Simulation summary

At the DFT-r2SCAN level, A15 triniobium tin (under biaxial strain of +1% in the (001) plane) shows a density of 8.780 g/cm³, a mean distance to the nearest neighbour of 2.695 Å, a shortest distance from Sn to its first shell of neighbours of 2.959 Å, a longest distance from Sn to its first shell of neighbours of 2.982 Å and a strain normal to the (001) plane of -1.286 %. Experiment gives unstrained Nb3Sn (Pm-3n) a density of 8.92 g/cm³. At the revPBE level, ZnO [F-43m] (-1.5% uniaxial strain along [111]) shows a volume of 12.6 Å³ per atom. When unstrained ZnO (P63mc) is measured, the volume is 11.80 Å³/atom (diffraction).